Calculated properties

Compound  Symmetry  Case  Theory  Remark  Result  expt.
Ca3Cu2FeO6  P4/mmm  -  DFT (PBEsol)  -  electronic DOS in a window of about ±0.4 eV centered on the Fermi energy 0.306 states/eV per atom; spin polarization near E_F -43.90 %; largest on-site spin moment 2.764 μ_B  -
Nb3AsP2  Cm  (001)-plane biaxial strain: +0.75%  DFT (PBE)  -  electronic DOS in a window of about ±0.4 eV centered on the Fermi energy 0.293 states/eV per atom; total energy per atom referenced to zero strain 1.603 meV atom⁻¹; average in-plane normal stress (+ tensile, − compressive) 2.219 GPa  -
Hf5N5O2  C2/m  -1% [010] uniaxial strain  DFT (PBEsol)  -  electronic DOS in a window of about ±0.4 eV centered on the Fermi energy 0.116 states/eV per atom; total energy per atom referenced to zero strain 1.917 meV atom⁻¹; axial stress under uniaxial loading (tensile positive) -5.307 GPa  -
CuV2S4  Fd-3m  pressurized to 1.5 GPa  DFT-LDA  -  electronic DOS in a window of about ±0.4 eV centered on the Fermi energy 0.845 states/eV per atom; spin polarization near E_F 56.16 %; largest on-site spin moment 1.433 μ_B  -
CoGe2  Cmce  (001)-plane biaxial strain: -0.5%  AM05  -  electronic DOS in a window of about ±0.4 eV centered on the Fermi energy 0.410 states/eV per atom  -
RhCo5Al6  P4/mmm  -  r2SCAN meta-GGA  doubtful  electronic DOS in a window of about ±0.4 eV centered on the Fermi energy 0.368 states/eV per atom  -
Mo3C  Pnma  -  DFT (PBEsol)  -  electronic DOS in a window of about ±0.4 eV centered on the Fermi energy 0.580 states/eV per atom  -
FeTaO2Se2  P2/m  +1.5% [001] uniaxial strain, lateral dimensions fixed  AM05  -  electronic DOS in a window of about ±0.4 eV centered on the Fermi energy 0.522 states/eV per atom; largest on-site spin moment 3.151 μ_B  -
CdPb3Cu2O6  P4mm  at the lattice parameters of CdSn3Cu2O6  rev-vdW-DF2  -  electronic DOS in a window of about ±0.4 eV centered on the Fermi energy 0.241 states/eV per atom; spin polarization near E_F -2.67 %  -
Pb3P2As4Cl4  P3m1  at 6 GPa  DFT-LDA  doubtful  electronic DOS in a window of about ±0.4 eV centered on the Fermi energy 0.217 states/eV per atom  -
TaVSi4  P2  (100)-plane biaxial strain: +1%  DFT-LDA  -  electronic DOS in a window of about ±0.4 eV centered on the Fermi energy 0.391 states/eV per atom; total energy per atom referenced to zero strain 4.021 meV atom⁻¹; average in-plane normal stress (+ tensile, − compressive) 4.719 GPa  -
Fe3Co4Ni2Ga3  P-3m1  -  DFT-LDA  -  electronic DOS in a window of about ±0.4 eV centered on the Fermi energy 0.885 states/eV per atom; spin polarization near E_F -45.90 %; largest on-site spin moment 2.664 μ_B  -
TiCrO4  Pmn2_1  +2.25% shear deformation between [010] and [001]  r2SCAN meta-GGA  -  electronic DOS in a window of about ±0.4 eV centered on the Fermi energy 0.158 states/eV per atom; spin polarization near E_F 100 %; largest on-site spin moment 1.758 μ_B  -
hcp Si  -  -  optB88-vdW  -  electronic DOS in a window of about ±0.4 eV centered on the Fermi energy 0.434 states/eV per atom; energy relative to the Pm-3m phase 257.4 meV atom⁻¹  -
Pt4Se5Te3  P3m1  -  r2SCAN meta-GGA  -  electronic DOS in a window of about ±0.4 eV centered on the Fermi energy 0.290 states/eV per atom  -
In3GaN2As2  P-4m2  (100)-plane biaxial strain: -2%  PBE+D3  -  electronic DOS in a window of about ±0.4 eV centered on the Fermi energy 0.153 states/eV per atom  -
AlB5As6  Amm2  at 2 GPa  GFN1-xTB (tight binding)  -  electronic DOS in a window of about ±0.4 eV centered on the Fermi energy 0.109 states/eV per atom  -
AuSi4  Ccce  -  DFT (PBEsol)  -  electronic DOS in a window of about ±0.4 eV centered on the Fermi energy 0.368 states/eV per atom  -
CoNiGeSi  Pm  (001)-plane biaxial strain: +1%  DFT-LDA  -  electronic DOS in a window of about ±0.4 eV centered on the Fermi energy 0.386 states/eV per atom; total energy per atom referenced to zero strain 2.305 meV atom⁻¹; average in-plane normal stress (+ tensile, − compressive) 2.998 GPa  -
WTe2  Pmn21  +1.5% shear strain between [010] and [100]  vdW-DF-cx  -  electronic DOS in a window of about ±0.4 eV centered on the Fermi energy 0.297 states/eV per atom  -
Co  Fm-3m  magnetic moments reversed on every other (001) plane  DFT (PBE)  -  electronic DOS in a window of about ±0.4 eV centered on the Fermi energy 2.130 states/eV per atom; largest on-site spin moment 0.000 μ_B  Co (cubic close-packed (fcc), nanocrystalline, Fm-3m): ordered moment = 1.8 μB (film, 21.6 nm, for Co, 300 K, SQUID magnetometry)
Mg2PBr  P-6m2  -  DFT (PBE)  -  electronic DOS in a window of about ±0.4 eV centered on the Fermi energy 0.350 states/eV per atom  -
KCoF3  P4/mmm  pressurized to 6 GPa  DFT (PBEsol)  -  electronic DOS in a window of about ±0.4 eV centered on the Fermi energy 0.670 states/eV per atom; largest on-site spin moment 2.570 μ_B  KCoF3 (P4/mmm) at ambient pressure: ordered moment = 3.33 μB (powder, for Co, neutron diffraction)
ZnAl2P2I2  R3m  pressurized to 3 GPa  r²SCAN+rVV10  -  electronic DOS in a window of about ±0.4 eV centered on the Fermi energy 0.344 states/eV per atom  -